crystal & symmetry & system & method & remark & result & experiment \\
\hline
zinc-blende GaP & F-43m & +1.6% biaxial strain in the (001) plane & PBE+D3 & - & E(ε) − E(0) 4.177 meV/atom; mean biaxial stress (tension positive) 2.006 GPa & - \\
NbWIr6 & P-6m2 & -2% uniaxial strain along [0001] & CHGNet 0.3.0 (machine-learned potential) & - & E(ε) − E(0) 3.159 meV/atom; axial stress under uniaxial loading (tensile positive) -3.472 GPa & - \\
Bi$_2$S$_3$ & - & freestanding sheet, +2.4% biaxial strain in its plane & DFT-PBE & - & E(ε) − E(0) 8.597 meV/atom; mean in-plane stress (σ$_{xx}$ + σ$_{yy}$)/2 (negative in compression) 2.062 N/m & - \\
La2Pt3Pd3 & P-4m2 & -2% biaxial strain in the (100) plane & DFT-PBEsol & doubtful & mean density of states in a window of roughly ±0.2 eV centred on E$_F$ 0.470 states/eV per atom & - \\
triclinic Ag$_2$As$_2$CuHgS$_6$ & #1 & - & DFT-PBEsol & - & formation enthalpy -0.1 eV/atom & - \\
rock-salt LiBr & Fm-3m & - & GW (G₀W₀@PBE) & - & theoretical VBM–CBM gap 7.2 eV & band gap 7.9 eV \\
orthorhombic CO$_6$Si$_2$ & #21 & - & SevenNet-l3i5 (machine-learned potential) & - & formation enthalpy -2.1 eV/atom & - \\
rhombohedral BiBr$_{12}$Cs$_4$Nb & #166 & - & PET-OMat-S (machine-learned potential) & - & formation enthalpy -1.5 eV/atom & - \\
tetragonal IrPtW$_6$ & #123 & - & DFT-PBEsol & - & atomic volume 15 Å³/atom & - \\
kesterite-type Cu$_2$S$_4$SnZn & - & - & DFT-PBE & - & formation enthalpy -0.5 eV/atom & formation enthalpy -467.6 kJ/mol \\
HfVO4 & R-3m & - & vdW-DF & - & magnetic moment 0.2 μB per atom & - \\
rhombohedral Al$_3$As$_5$Ga$_2$ & #160 & - & DFT-PBEsol & - & C$_{13}$ 35.90 GPa; C$_{33}$ 141.4 GPa; C$_{44}$ 36.00 GPa; polycrystalline Poisson's ratio ν (Hill average) 0.259; empirically predicted hardness H$_V$ 6.180 GPa; longitudinal sound velocity v$_l$ (polycrystalline) 5.383 km/s & - \\
rhombohedral MgPbSSe & #160 & - & r2SCAN+rVV10 & - & atomic volume 27 Å³/atom & - \\
anatase-type O$_2$Sn & - & - & mBJ & doubtful & m$_h$* (harmonic average over directions) 4.133 mₑ & - \\
tetragonal CHfN$_2$Ti$_2$ & #139 & - & r2SCAN+D3(BJ) & - & formation enthalpy -1.7 eV/atom & - \\
beta-tin Si & I41/amd & +3% uniaxial strain along [110] & DFT-PBEsol & without LO-TO splitting & highest Γ-point phonon frequency 321 cm^-1 & unstrained Si (diamond cubic, Fd-3m): highest zone-centre phonon 520 cm⁻¹ (single crystal, micro-Raman) \\